Simulation summary

[HSE06] tetragonal Al2Ag5 in I4/mmm: calculated band gap = 0.00 eV
[BLYP] (10-10)-oriented hexagonal Al3Zn2NiY3 surface in P-62m, 18.0-Å-thick slab: calculated band gap = 0.00 eV
[HSE03] monoclinic WHfS4 in P2_1: calculated band gap = 0.00 eV
[HSE06] (11-20)-oriented rhombohedral Y2SbTe surface in R-3m, 8.6-Å-thick slab: calculated band gap = 0.00 eV
[HSE06] Y2ZnSiN4 in Pm: calculated band gap = 2.40 eV
[N12-SX] HgZnSe2 in I-42d, (110) surface, 6.3 Å film: calculated band gap = 2.07 eV
[HSE06@PBE] (11-20)-oriented trigonal lanthanum lutetium oxide surface in P3m1, 7.5-Å-thick slab: calculated band gap = 4.33 eV [experiment: LaLuO3 (Pnma): optical gap 5.6 eV (at an unstated temperature, on a single crystal)]
[MS0] BaSrPBr in R3m, (11-20) surface, 4.5 Å film: calculated band gap = 1.71 eV
[HSEsol] (100)-oriented tetragonal CuNi2Mn surface in I4/mmm, 7.2-Å-thick slab: calculated band gap = 0.00 eV
[SOGGA11-X] BaSrHfSe4 in Pm: calculated band gap = 4.71 eV
[HSE06] KAuCdS2 in P2/c, (010) surface, 10.7 Å film: calculated band gap = 3.11 eV
[PBEsol+DMFT] (100)-oriented tetragonal PdRb2H4 surface in I4/mmm, 12.0-Å-thick slab (remark: doubtful: differences from other cells or methods may come from unequal k-meshes, smearings or other settings): calculated band gap = 2.52 eV
[HISS] cubic lithium hexahydridoplatinate(IV) in Fm-3m, (111) surface, 11.4-Å-thick slab: calculated band gap = 4.75 eV
[PBEsol] Tl5BiTe4, (110) film, about 9 Å thick (on the ordered crystal's own axes): calculated band gap = 0.85 eV
[PBEsol] rhombohedral Ir3Co3Ti2 in R-3m: calculated band gap = 0.00 eV
[HSE06] Zr3Ta2AlC2 in P3m1: calculated band gap = 0.00 eV
[rev-vdW-DF2] rhombohedral In5NP2Sb2 in R3m: calculated band gap = 0.00 eV
[PBEsol] (11-20)-oriented wurtzite aluminum monophosphide surface, 11.6-Å-thick slab: calculated band gap = 1.73 eV [experiment: bulk AlP (F-43m): band gap 2.45 eV (300 K, indirect)]
[HSE06] Sr4Ir2O9 in P-3m1: calculated band gap = 0.00 eV
[TM] Ti2N2O in Cmc21: calculated band gap = 2.28 eV
[HSE06] Zr5Ru4Ni in P4/mmm, (110) surface, 6.8 Å film: calculated band gap = 0.00 eV
[PBEsol+DMFT] (010)-oriented monoclinic NiLi2O3 surface in C2/m, 12.6-Å-thick slab: calculated band gap = 0.00 eV
[HISS] (100)-oriented tetragonal ZnFe8 surface in I4/mmm, 8.4-Å-thick slab: calculated band gap = 0.00 eV
[HSE06] rhombohedral In4Ni2Mg in R-3m: calculated band gap = 0.00 eV